First-principles data

With r2SCAN, we obtain for ZrTiAu8 (P4/m, no. 83) a softest optical mode frequency at q = 0 (negative if unstable) of 49.94 cm⁻¹.
Calculations on ZrTe2 (R-3m, no. 166) (at a pressure of 3 GPa) with SCAN+rVV10 yield a volume of 29.2 Å3/atom.
Calculations on Ti4InN2S (P-6m2, no. 187) with PBEsol yield an enthalpy of formation of -1.50 eV/atom.
With r2SCAN, we obtain for AgYSn2 (P4/mmm, no. 123) (at the lattice parameters of MgYSn2) a mean distance to the closest neighbouring atom of 3.226 Å and an average Ag-site bond length (12 nearest neighbors) of 3.272 Å.
With r2SCAN, we obtain for Mg4ZnSe5 (R3m, no. 160) (uniaxial [1-100] strain of +3%) a strain energy of 3.916 meV atom⁻¹ and a σ (uniaxial, tension positive) of 1.672 GPa.
With rVV10, we obtain for Ba2BiTaO6 (R-3) (at 20 GPa) a theoretical lowest direct bandgap of 2.244 eV. As measured, Ba2BiTaO6 (R-3) has a band gap of 3.2 eV (film, 40 nm, optical absorption).
With TM, we obtain for BeZn2S3 (P3m1, no. 156) (at a pressure of 1 GPa) a volume of 17.4 Å3/atom.
With r2SCAN, we obtain for La4NiIn3 (Pmm2, no. 25) a volume of 30.4 Å3/atom.
Calculations on IrBr3 (C2/m) with r²SCAN+rVV10 yield an a-axis length of 6.350 Å, a unit-cell edge length b of 11.00 Å, a unit cell dimension c of 6.318 Å, a ρ of 6.851 g cm⁻³, a mean distance to the closest neighbouring atom of 2.490 Å and a cell angle beta (conventional cell) of 108.4 °. In experiments on it, a = 6.3, b = 10.98, c = 6.34 Å (X-ray diffraction, on the paper's own axes) and the density is 6.82 g/cm³ (monoclinic, 298 K).
Calculations on ScIn2Te2S2 (Cm, no. 8) with BEEF-vdW (remark: doubtful: it includes the strain energy of another functional's geometry) yield an enthalpy of formation of -0.76 eV/atom.
With r2SCAN, we obtain for MgZn4Se5 (I-4m2, no. 119) an enthalpy of formation of -0.96 eV/atom.
Calculations on Cr2Ir (Cmcm, no. 63) (sheared by +1.12% between the [100] and [010] axes) with r2SCAN yield a DOS within ~0.2 eV of EF of 1.030 states/eV per atom, a strain energy of 0.690 meV atom⁻¹ and a σ_shear of 1.592 GPa.
Calculations on Cd2HgZn2Te5 (R3m) with r2SCAN yield a volume of 32.6 Å3/atom.
Calculations on NaGeSb (P6_3mc, no. 186) with HSEsol+SOC yield an average electron effective mass of 0.23 m0.
With MACE-MPA-0 (machine-learned potential), we obtain for LiZrSe2 (P-3m1) (-0.75% uniaxial strain along [0001]) a volume of 20.2 Å3/atom.
With r2SCAN, we obtain for BaCaMo2N2 (P-4m2, no. 115) a DOS within ~0.2 eV of EF of 0.351 states/eV per atom, an isotropically averaged Drude plasma energy of 3.707 eV, an intraband plasma energy for polarisation parallel to the basal plane of 4.309 eV, a ρ × λ (directional average) of 19.47 10⁻¹⁶ Ω m² and a basal-plane ρλ of 14.26 10⁻¹⁶ Ω m².